Ag2Cr3TaS8 (space group R-3m), spins parallel; DFT-PBEsol; lattice parameter a: 7.228 angstrom; unit-cell parameter c: 17.09 angstrom; ρ_calc: 5.215 g cm⁻³; average nearest-neighbor distance: 2.395 angstrom
Cd3Zn3SeTe5 (space group P2/m, No. 10); DFT-PBEsol; formation enthalpy: -0.22 eV/atom
C8H10BrNO (space group P-1); HSE06+D3; lattice parameter a: 5.062 angstrom; unit-cell edge length b: 9.299 angstrom; unit-cell parameter c: 9.382 angstrom; ρ_calc: 1.743 g cm⁻³; average nearest-neighbor distance: 1.173 angstrom
Sr2Mn2OSe2F2 (space group I4/mmm, No. 139), NM calculation; DFT-PBEsol; cell volume per atom: 15.2 Å³/atom
FeCo10Ni (space group Pmm2, No. 25); EAM (force field); cell volume per atom: 11.1 Å³/atom
CaCoIn (space group Pnma, No. 62), constrained to the CaRhIn lattice; r²SCAN+rVV10; net magnetic moment μ: 0.55 μB/atom
Sn3GeSi2 (space group I-4m2, No. 119); GFN1-xTB (tight binding); cell volume per atom: 27.8 Å³/atom
PtCo2Cu2Al5 (space group C2/m, No. 12); DFT-PBEsol; cell volume per atom: 13.4 Å³/atom
Ca3PClBr2 (space group P4/mmm, No. 123); SCAN; calculated band-gap energy: 2.03 eV
CsNiO2 (space group Cmcm, No. 63), ferromagnetic; PBEsol+SOC; maximum site-projected spin moment: 0.603 Bohr magnetons; largest magnitude of the atomic orbital moment μ_L: 0.064 Bohr magnetons
NbTiMoS6 (space group P3m1, No. 156), biaxial ε_∥ = +2%, (0001) plane; MS-PBEl (remark: doubtful: the average over energy may be far from the value at the Fermi level itself, and can even change the other way); density of states within about 0.2 eV of the Fermi energy: 0.455 states/eV per atom
Ga6P2AsSb3 (space group P3m1, No. 156); DFT-r2SCAN; cell volume per atom: 24.9 Å³/atom
Cd2SeTe (space group Pmmn, No. 59); rev-vdW-DF2; formation enthalpy: -0.36 eV/atom
NaAg3HfS4 (space group Ima2, No. 46); PET-MAD-S 1.6 (machine-learned potential); G_H: 11.94 GPa; Hill Young's modulus E_H: 30.93 GPa; ω_max(Γ) of the simulation cell: 370.6 cm⁻¹; E − E(P-43m ordering): 66.12 meV atom⁻¹; ν_H: 0.295; aggregate compressional wave velocity V_P: 2.870 km s⁻¹
Se (space group R-3m, No. 166), at p = 2 GPa; r²SCAN+D3(BJ); lattice parameter a: 3.347 angstrom; unit-cell parameter c: 15.10 angstrom; ρ_calc: 5.371 g cm⁻³; average nearest-neighbor distance: 2.152 angstrom; shortest Se–neighbor distance in the first coordination shell: 2.152 angstrom; first-shell Se bond distance (max.): 2.152 angstrom [experimental value: Se (phase not stated) at ambient pressure: density = 4.82 g/cm³ (given as specific gravity)]
BeCdPb2As4 (space group I-4, No. 82); DFT (LDA); calculated band-gap energy: 0.00 eV
TiPt2S2Se4 (space group P3m1, No. 156), at p = 1 GPa; HSE06+D3(BJ); density of states within about 0.2 eV of the Fermi energy: 0.160 states/eV per atom
LuCu2O4 (space group I41/a, No. 88), uniaxially strained by -2% along [001]; DFT-r2SCAN; net magnetic moment μ: 0.14 μB/atom
SrO2 (space group I4/mmm, No. 139); DFT-HSE06; cell volume per atom: 14.1 Å³/atom [experimental value: volume = 13.76 Å³/atom (diffraction)]
BaSrCo4P8 (space group P4/mmm, No. 123), at p = 6 GPa; DFT-PBEsol; cell volume per atom: 15.8 Å³/atom
Ru7Co (space group Fm-3m, No. 225), biaxial ε_∥ = +1.6%, (001) plane; HSE12; density of states within about 0.2 eV of the Fermi energy: 0.744 states/eV per atom; ΔE vs. the undeformed cell: 12.05 meV atom⁻¹; mean in-plane stress (negative in compression): 9.124 GPa
SrCu2O2 (space group I41/amd, No. 141), biaxial ε_∥ = +2%, (100) plane; DFT (LDA); harmonic mean of the directional hole effective masses: 0.751 m_0
Ti4CuAl (space group P4/mmm, No. 123); DFT (LDA); density of states within about 0.2 eV of the Fermi energy: 0.918 states/eV per atom
Sr2ZrTiO6 (space group P4/mmm), on the lattice of Ca2ZrTiO6; TASK (remark: doubtful); harmonic mean of the directional hole effective masses: 1.288 m_0